PBEsol gives V₂Ti₃HfSi₄Ge₂ (Pmm2) a volume of 14.5 Å³/atom. PET-MAD-S 1.6 (machine-learned potential) predicts that Cs₃H₂F (I4/mmm) has a volume of 30.0 Å³/atom. WC gives Ga6AsP5 (R3) a volume of 21.0 Å³/atom. r2SCAN+D3(BJ) gives ZrI₂Cl (Amm2) a volume of 36.0 Å³/atom. PET-OMAD-S (machine-learned potential) gives hexagonal perovskite NiBaO₃ a volume of 13.0 Å³/atom. Measurements on NiBaO3 (P63/mmc) find a volume of 13.20 Å³/atom (diffraction). HSE06 gives LuLi3Ag2 (C2/m) a volume of 19.7 Å³/atom. PBEsol gives AlPtSc (Pnma) a volume of 17.2 Å³/atom. r2SCAN predicts that Pd2Cd (P-1) has a volume of 16.2 Å³/atom. PBEsol predicts that Ni₃Ag₂CuO₆ (C2/m) (remark: doubtful: it relaxed to a cell whose proportions differ from the given one's by over 8%) has a volume of 10.8 Å³/atom. PET-OMat-S (machine-learned potential) gives YU3Bi4 (Pm-3m) a volume of 32.4 Å³/atom. r2SCAN predicts that Hg3Zn3Se4Te2 (Cm) has a volume of 28.0 Å³/atom. PBEsol predicts that In₄ZrSc₅ (P4/mmm) has a volume of 21.9 Å³/atom.